Simulation summary

formula  space group  system  theory  theoretical largest energy gap near the Fermi level [eV]  theoretical gap between the highest occupied and lowest unoccupied levels [eV]  expt.
ordered MgS0.5Se0.5  Cm  -  PBE  2.929  2.929  -
zincblende gallium nitride  F-43m  neutral N vacancy defect, periodic cell with 32 atoms  PBEsol  2.411  0.000  undoped GaN (zinc blende, F-43m): band gap = 3.28 eV (direct)
Sc2O2Se  I4/mmm  -  PBEsol  1.195  1.195  -
α-PbO2-type zinc fluoride  -  neutral F vacancy defect, periodic cell with 24 atoms  r2SCAN+rVV10  2.740  0.000  undoped ZnF2 (P42/mnm): band gap = 7.0 eV
ZrTiGe2O8  Immm  substitutional Al on the Ge site, 1/6 substitution  PBE  1.498  0.000  -
B3Al2P5  Cm  substitutional Zn on the Al site (site 1 of 2), 1/6 substitution  mBJ  0.565  0.000  -
ordered Mg0.5Zn0.5Te  P3m1  neutral Te vacancy defect (next to 3 Mg and 1 Zn), periodic cell with 36 atoms  PBEsol  1.143  1.143  -
ordered Al0.75Ga0.25N  Pm-3m  -  HSEsol  3.201  3.201  Al0.75Ga0.25N (alloy, wurtzite, P63mc): band gap = 5.25 eV (film, 300 K, deep-UV photoluminescence)
ordered In0.5Al0.5N  P3m1  neutral In vacancy defect, periodic cell with 36 atoms  PBEsol  1.111  0.000  In0.5Al0.5N (alloy, wurtzite, P63mc): optical gap = 2.56 eV (film, sputtered on sapphire, degenerate n-type 10^20-10^21 cm-3, Burstein-Moss shifted)
platinum disulfide  -  2D sheet, biaxially strained in-plane by +2%  HSE06  2.578  2.578  -
BiSi15  P1  dopants far apart  SCAN  0.420  0.000  -
alpha-silicon nitride  -  -  PBE  4.660  4.660  optical gap = 5.6 eV (powder, diffuse reflectance edge)